{"formula": "half-Heusler CoMnSb", "sg": "F-43m", "xc": "CHGNet 0.3.0 (machine-learned potential)", "volume [Å³/atom]": 16.7}
{"formula": "face-centered cubic Al", "case": "+2% strain applied along the [111] axis", "measured": "unstrained Al (Fm-3m): volume = 16.60 Å³/atom (diffraction)", "xc": "DFT-PBE", "volume [Å³/atom]": 16.6}
{"formula": "ZnHfO3", "sg": "Cm, #8", "xc": "SevenNet-l3i5 (machine-learned potential)", "volume [Å³/atom]": 12.4}
{"formula": "Sr4GeBr4", "sg": "P-43m, #215", "xc": "DFT (LDA)", "volume [Å³/atom]": 38.1}